Simulation summary

| compound | space group | system | functional | volume [Å³ per atom] | lab value |
|---|---|---|---|---|---|
| Rb$_{2}$Li$_{3}$CoO$_{4}$ | Ibam | - | PBE+U | 14 | - |
| Ga$_{3}$Al$_{4}$P$_{7}$ | R3m | ordered, space group R3m, 43% unlike pairs | MACE-MPA-0 (machine-learned potential) | 21 | - |
| BaCaW2O8 | I-4 | -1.5% biaxial strain in the (001) plane | GGA-PBEsol | 14 | - |
| Fe$_{2}$Co | Fmmm | under biaxial strain of -0.75% in the (010) plane | MEAM (force field) | 11 | - |
| marcasite-type osmium diantimonide | - | - | GGA-PBEsol | 21 | volume = 21.24 Å³/atom (298 K, diffraction) |
| InB$_{2}$N$_{3}$ | Cmc2$_{1}$ | - | r2SCAN meta-GGA | 8 | - |
| PdNiGeSi | Pmc2$_{1}$ | under biaxial strain of -1% in the (001) plane | PET-MAD-S 1.6 (machine-learned potential) | 14 | - |
| hcp Mg | P63/mmc | - | PET-MAD-S 1.6 (machine-learned potential) | 23 | volume = 23.24 Å³/atom (diffraction) |
| ordered Ta$_{0.5}$Nb$_{0.5}$Sb | Imm2 | - | PET-MAD-S 1.6 (machine-learned potential) | 21 | - |
| Zn$_{2}$Cd$_{4}$Se$_{3}$Te$_{3}$ | P3m1 | - | PET-OMAD-S (machine-learned potential) | 29 | - |
| rock-salt indium monoarsenide | Fm$\bar{3}$m | - | revPBE | 25 | InAs (F-43m): volume = 27.79 Å³/atom (diffraction) |
| Ti$_{6}$AlSiC$_{4}$ | P$\bar{6}$m2 | under biaxial strain of +3% in the (0001) plane | GGA-PBE | 13 | - |